Simulation summary

We ran r2SCAN on In₂AsSb (space group P3m1, no. 156) and found that its formation energy is -0.29 eV per atom.
When Cs₃TaNb₂O₉ (space group P4mm, no. 99) is calculated with LDA, the formation energy is -2.93 eV per atom.
We ran revPBE on γ-CuTi-type TiAg and found that its formation energy is -0.05 eV per atom. In the lab, TiAg (P4/nmm) shows a formation enthalpy of -3.199 kJ/mol, or -0.01658 eV/atom (powder, direct synthesis calorimetry).
We ran PET-OMat-S (machine-learned potential) on Ge₅S₂Se₃ (space group R3̄m, no. 166) and found that its formation energy is -0.20 eV per atom.
We ran PET-OMat-S (machine-learned potential) on Mn3Co6Al2Sb (space group P-3m1) and found that its formation energy is -0.29 eV per atom.
When HTaO₃ (space group R3̄c, no. 167) is calculated with LDA (remark: doubtful: it includes the strain energy of another functional's geometry), the formation energy is -2.54 eV per atom.
We ran PBE+D3(BJ) on CuSnO₂ (space group I4mm, no. 107) and found that its formation energy is -0.88 eV per atom.
We ran r²SCAN+rVV10 on GeBi₂Te₄ (space group R3m, no. 160) and found that its formation energy is -0.18 eV per atom. In experiments on GeBi2Te4 (R-3m), the formation enthalpy is -149.8 kJ/mol, or -0.2218 eV/atom (298 K, EMF).
When CrFe₂F₉ (space group P3̄m1, no. 164) is calculated with PBE+U, the formation energy is -2.79 eV per atom.
When Sr₂HfTiO₆ (space group P4/mmm, no. 123) is calculated with PBEsol, the formation energy is -3.36 eV per atom.
We ran PBEsol on Ti2MoCN2 (space group P-3m1) and found that its formation energy is -1.22 eV per atom.
We ran rev-vdW-DF2 on LiCl (space group I4/mmm, no. 139) and found that its formation energy is -1.94 eV per atom. When LiCl (Fm-3m) is measured, the formation enthalpy is -2.1157 eV/atom (powder, 298.15 K, solution calorimetry).
We ran r2SCAN on Cu4PbP10 (space group R3m) (remark: doubtful: it includes the strain energy of another functional's geometry) and found that its formation energy is -0.18 eV per atom.
When Li₂ZnVO₄ (space group P6̄m2, no. 187) is calculated with r2SCAN (remark: doubtful: it includes the strain energy of another functional's geometry), the formation energy is -2.20 eV per atom.
We ran MACE-MPA-0 (machine-learned potential) on ScZnInO4 (space group R3m) and found that its formation energy is -2.33 eV per atom.
When Pd₃Cu₃Sn₂ (space group R3m, no. 160) is calculated with PBE (remark: doubtful: it includes the strain energy of another functional's geometry), the formation energy is -0.10 eV per atom.
When Hg6SeTe5 (space group Cmmm) is calculated with r2SCAN, the formation energy is -0.05 eV per atom.
We ran LDA on MoHfTe4 (space group P-6m2) (remark: doubtful: it includes the strain energy of another functional's geometry) and found that its formation energy is -0.44 eV per atom.
We ran rev-vdW-DF2 on HfTiIr₂Si₄ (space group Pm, no. 6) (remark: doubtful: it includes the strain energy of another functional's geometry) and found that its formation energy is -0.43 eV per atom.
We ran r2SCAN on alpha-cristobalite SiO2 (space group P41212) (remark: doubtful: it includes the strain energy of another functional's geometry) and found that its formation energy is -3.05 eV per atom. Experiment gives it a formation enthalpy of -907.6 kJ/mol (low-cristobalite, 298 K).
When ZrHf₃O₈ (space group Cm, no. 8) is calculated with PBEsol (remark: doubtful: it includes the strain energy of another functional's geometry), the formation energy is -3.46 eV per atom.
We ran r2SCAN on Cu₃In₂AlO₆ (space group C2/m, no. 12) (remark: doubtful: it includes the strain energy of another functional's geometry) and found that its formation energy is -1.59 eV per atom.
We ran r²SCAN+rVV10 on ReSSe (space group R3m, no. 160) (remark: doubtful: it includes the strain energy of another functional's geometry) and found that its formation energy is -0.24 eV per atom.
We ran MACE-MPA-0 (machine-learned potential) on MnP-type CrP and found that its formation energy is -0.56 eV per atom. In the lab, it shows a formation enthalpy of -124.2 kJ/mol (298.15 K, chemical vapour transport equilibria).